1. Zr4CoSe8 (space group C2/m): PET-OMat-S (machine-learned potential) average volume per atom 23.0 A^3/atom
2. ordered Cd₂Mn₃Te₀.₅S₁.₅Se₃ (space group Pm), magnetic moments reversed on every other (010) plane: DFT (PBEsol) average volume per atom 24.6 A^3/atom
3. BaCaHgAs₂ (space group Cmc2₁): r2SCAN meta-GGA average volume per atom 28.4 A^3/atom
4. ordered In₀.₆₂₅Ga₀.₃₇₅As (space group Pmm2): r2SCAN meta-GGA average volume per atom 26.3 A^3/atom
5. Ta₃Mo₄ (space group I4/mmm): r2SCAN meta-GGA average volume per atom 16.5 A^3/atom
6. Ca2Pd3O5 (space group Cmmm), at 15 GPa: DFT (PBEsol) average volume per atom 11.2 A^3/atom
7. ramsdellite titanium(IV) oxide: DFT (PBEsol) average volume per atom 11.3 A^3/atom; vs expt.: volume = 11.43 Å³/atom (diffraction)
8. CaAu₄In₂ (space group I4/mmm), under biaxial strain of -3% in the (100) plane: r2SCAN meta-GGA average volume per atom 20.2 A^3/atom
9. ordered TiNi₂Al₀.₅Ga₀.₅ (space group P4/mmm): HSEsol (remark: doubtful: it relaxed to a cell whose proportions differ from the given one's by over 8%) average volume per atom 12.2 A^3/atom
10. AgSbS16F6 (space group C2/c), at 1.5 GPa: HSE06+D3(BJ) average volume per atom 19.5 A^3/atom; vs expt.: AgSbS16F6 (C2/c) at ambient pressure: volume = 21.92 Å³/atom (diffraction)
11. Y₃ScPt₄Ag₄ (space group Cm), uniaxially strained by +2.4% along [100]: PET-MAD-S 1.6 (machine-learned potential) average volume per atom 19.8 A^3/atom
12. CuIn₂AsSe₂ (space group I-4m2): DFT (PBEsol) average volume per atom 25.4 A^3/atom